First-principles data

Formula; Symmetry; System; measured; Theory; Remark; Result
ordered Cd₀.₇₅Zn₀.₂₅Te₀.₇₅S₀.₂₅; Pmm2; uniaxially strained by +1% along [001]; -; GGA-PBEsol; -; lowest zone-center optical phonon frequency (negative if imaginary) 29.61 1/cm
NbVW₂Zr₂; C2/m; -; -; r²SCAN; -; cell volume per atom 18 Å3/atom
CsSrBiBr6; P312; +1.6% biaxial strain in the (11-20) plane; -; HISS; -; theoretical energy gap 4.8 eV
BaCaF4; Cmc21; -; -; GGA-PBEsol; -; "lowest zone-center optical phonon frequency (negative if imaginary) 64.37 1/cm; mean clamped-ion dielectric constant 2.307; long-wavelength refractive index n∞ averaged over polarisation directions 1.519"
Au₂CaSrZn; Imm2; uniaxial [001] strain of +2%, laterally clamped; -; GGA-PBEsol; without LO-TO splitting; highest phonon wavenumber at q = 0 (without LO–TO splitting) 160 1/cm
α-O₂Pb; -; uniaxially strained by -0.5% along [100]; -; SCAN; -; "strain-induced change in total energy 0.088 meV/atom; uniaxial tensile stress (negative in compression) -0.446 GPa"
GaGeNaO₄; I4̄; -; -; GGA-PBEsol; -; "harmonic mean of the directional hole effective masses 2.677 m0; shear modulus (VRH average) 23.10 GPa; VRH-averaged elastic modulus E 59.65 GPa; elastic tensor component C11 90.81 GPa; elastic tensor component C12 32.64 GPa"
RbSc2F7; Cmmm; -; -; GGA-PBEsol; -; total (electronic + ionic) dielectric constant 9
Pb₄SnTe₅; Immm; -; -; PET-OMat-S (machine-learned potential); -; cell volume per atom 35 Å3/atom
O₂Si; Ibam; uniaxially strained by -2.4% along [100]; -; GGA-PBEsol; -; "strain-induced change in total energy 0.920 meV/atom; uniaxial tensile stress (negative in compression) -0.981 GPa"
ordered Ti₀.₅Zr₀.₅VN₂; P3m1; in the unit cell of TiNbV₂N₄; -; GGA-PBEsol; -; room-temperature resistivity 46 micro-ohm cm
ordered Al₀.₅Sc₀.₅N; P4̄m2; -; -; PET-OMat-S (machine-learned potential); -; ΔEf -1.5 eV/atom
ClMgO₄Ru; C2/m; -; -; r²SCAN; -; theoretical energy gap 0.0 eV
BiCu₂O₄Y; P6̄m2; superlattice period 2 + 2; -; LDA+U; -; theoretical energy gap 0.9 eV
Cd₃Se₄Sn; I4̄2m; uniaxially strained by +1% along [100]; -; HSE06; -; theoretical energy gap 1.6 eV
TaMo8; I4/mmm; +2.25% shear strain between [001] and [100]; -; EAM (force field); -; lowest zone-center optical phonon frequency (negative if imaginary) 112.2 1/cm
ordered In₀.₅Al₀.₅Se; C2/c; -; -; GGA-PBEsol; without LO-TO splitting; highest phonon wavenumber at q = 0 (without LO–TO splitting) 405 1/cm
AgNRuSr₂; P4/mmm; -; -; HSE06; -; "density of states N(E) averaged over approximately EF ± 0.2 eV 0.307 states/eV per atom; shear modulus (VRH average) 37.40 GPa; VRH-averaged elastic modulus E 94.75 GPa; elastic tensor component C11 102.5 GPa; elastic tensor component C12 18.32 GPa; elastic tensor component C13 29.59 GPa"
Mo₄Nb₂W₃; P3̄m1; (0001)-plane biaxial strain: +1%; -; HISS; -; theoretical energy gap 0.0 eV
InGa3AsSb3; P3m1; on the lattice of InGa3PSb3; -; GGA-PBEsol; -; density of states N(E) averaged over approximately EF ± 0.2 eV 0.071 states/eV per atom
In5N2P2Sb; R3m; -; -; r2SCAN+SOC; -; ΔEf 0.0 eV/atom
InN₆Sc₂Y₃; C2/m; -; -; GGA-PBEsol; doubtful; "mean clamped-ion dielectric constant 10.47; long-wavelength refractive index n∞ averaged over polarisation directions 3.235"
IrNi₃Pt₅; P31m; -; -; PET-OMat-S (machine-learned potential); -; ΔEf 0.0 eV/atom
Mg4ZnSn; P4/mmm; -; -; HSE06; -; lowest zone-center optical phonon frequency (negative if imaginary) 89.35 1/cm
ordered GaP₀.₇₅As₀.₂₅; P3m1; +1% biaxial strain parallel to (112̄0), zero out-of-plane strain; -; PBEsol+D3(BJ); -; "strain-induced change in total energy 2.699 meV/atom; average in-plane stress (σxx + σyy)/2 (tensile > 0) 2.055 GPa"
Cu₂MgTi; P4/mmm; -; -; r²SCAN; -; "density of states N(E) averaged over approximately EF ± 0.2 eV 0.535 states/eV per atom; Fermi-surface average of vF 4.359 10⁵ m/s; spin polarization near EF 22.50 %; maximum site-projected spin moment 0.383 μB; directionally averaged bare plasma frequency 4.716 eV; unscreened plasma energy in the basal plane 4.666 eV"
K2HfWO6; Fm-3m; -; -; LDA; -; theoretical energy gap 2.0 eV
AsGa₃InNP₂; Pmm2; (001)-plane biaxial strain: -3%; -; r²SCAN; -; "strain-induced change in total energy 16.46 meV/atom; average in-plane stress (σxx + σyy)/2 (tensile > 0) -4.679 GPa"
Au₂BaGa₂Mg; P3̄m1; -; -; GGA-PBEsol; -; cell volume per atom 22 Å3/atom
Au₂HfIn; P4/mmm; -; Au2HfIn (Fm-3m): volume = 17.28 Å³/atom (diffraction); SevenNet-l3i5 (machine-learned potential); doubtful: it relaxed to a cell whose proportions differ from the given one's by over 8%; cell volume per atom 20 Å3/atom
CaPd2Ga3; P6/mmm; -; -; PET-OMAD-S (machine-learned potential); -; "shear modulus (VRH average) 46.71 GPa; VRH-averaged elastic modulus E 120.4 GPa; elastic tensor component C11 139.4 GPa; elastic tensor component C12 56.71 GPa; elastic tensor component C13 66.60 GPa; elastic tensor component C33 215.8 GPa"
O₄SbSc; Cmmm; uniaxial [010] strain of +1.6%, laterally clamped; -; RS-DDH; -; theoretical minimum direct band gap 3.848 eV